Calculated properties

| Compound | Space group | System | Method | Remark | Result | measured |
|---|---|---|---|---|---|---|
| rhombohedral Mg₂O₈Sb₂Sr | R3̄, rhombohedral | - | mBJ | - | orientationally averaged effective hole mass (harmonic average) 3.561 m_e | - |
| Sr2MgRhO6 | R-3 | - | DFT (PBEsol) | doubtful: a missing or small moment may come from starting with too little spin, or none | electronic DOS in a window of about ±0.2 eV centered on the Fermi energy 0.730 states/eV per atom | - |
| tetragonal N₄UW | P4/mmm, tetragonal | (001) plane strained biaxially by +1.5%, remaining dimensions unchanged | SevenNet-l3i5 (machine-learned potential) | without LO-TO splitting | top zone-centre optical mode 618 cm-1 | - |
| monoclinic Cd₂SSnTe₂ | C2/m, monoclinic | - | r2SCAN meta-GGA | - | formation enthalpy -0.41 eV atom⁻¹ | - |
| HfTa2W8 | C2/m | +1.5% uniaxial strain along [001] | DFT-LDA | - | electronic DOS in a window of about ±0.4 eV centered on the Fermi energy 0.516 states/eV per atom | - |
| rhombohedral CoS₆Ti₃ | R3, rhombohedral | R3 configuration, 45% heteroatomic pairs | r2SCAN meta-GGA | - | formation enthalpy -1.37 eV atom⁻¹ | - |
| tetragonal CoFeMnNi | I4̄m2, tetragonal | under 6 GPa | DFT (PBEsol) | - | electronic DOS in a window of about ±0.2 eV centered on the Fermi energy 1.140 states/eV per atom; ⟨vF⟩ 2.556 10⁵ m/s; spin polarisation near the Fermi level 36.42 %; highest spin magnetic moment among all atomic sites 1.814 μ_B; magnetocrystalline anisotropy energy (positive for an easy axis) 0.024 meV atom⁻¹; magnetocrystalline anisotropy energy density (positive for an easy axis) 0.378 MJ/m³ | - |
| Rb2AgCrI6 | P-3m1 | spins ferromagnetic | r2SCAN meta-GGA | - | lattice parameter a 8.074 Å; c-axis lattice parameter 7.177 Å; ρ_calc 4.476 g cm⁻³; ⟨dNN⟩ 3.021 Å | - |
| tetragonal AsCoPt | P4/nmm, tetragonal | same cell size and shape as CoNiAs | PBEsol+DMFT | - | largest paramagnetic-state d-shell local moment at long times 0.050 μ_B; maximum instantaneous local moment of a d shell 1.318 μ_B; mass enhancement m*/m 1.161 | - |
| AuGaSeTe | P-6m2 | - | BEEF-vdW | - | electronic DOS in a window of about ±0.2 eV centered on the Fermi energy 0.395 states/eV per atom | - |
| rhombohedral AuGa₃Zr₂ | R3̄m, rhombohedral | - | SOGGA11 | - | electronic DOS in a window of about ±0.2 eV centered on the Fermi energy 0.556 states/eV per atom | - |
| hexagonal MnN₃Sr₃ | P6₃/m, hexagonal | spin polarisation off | HSE06 hybrid DFT | - | theoretical band gap 0.00 eV | - |
| monoclinic Te₆TiVZr | Cm, monoclinic | (001) plane strained biaxially by +1.6%, remaining dimensions unchanged | PBEsol+DMFT | - | largest paramagnetic-state d-shell local moment at long times 1.856 μ_B; maximum instantaneous local moment of a d shell 2.442 μ_B; mass enhancement m*/m 2.556 | - |
| orthorhombic As₂Np | Cmce, orthorhombic | - | r2SCAN meta-GGA | - | volume per atom 22.6 Å³/atom | As2Np (P4/nmm): volume = 20.95 Å³/atom (diffraction) |
| tetragonal Cu₈Ge | I4/mmm, tetragonal | - | DFT (PBEsol) | - | formation enthalpy -0.02 eV atom⁻¹ | - |
| In6P4AsSb | P3m1 | - | DFT (PBEsol) | - | formation enthalpy -0.14 eV atom⁻¹ | - |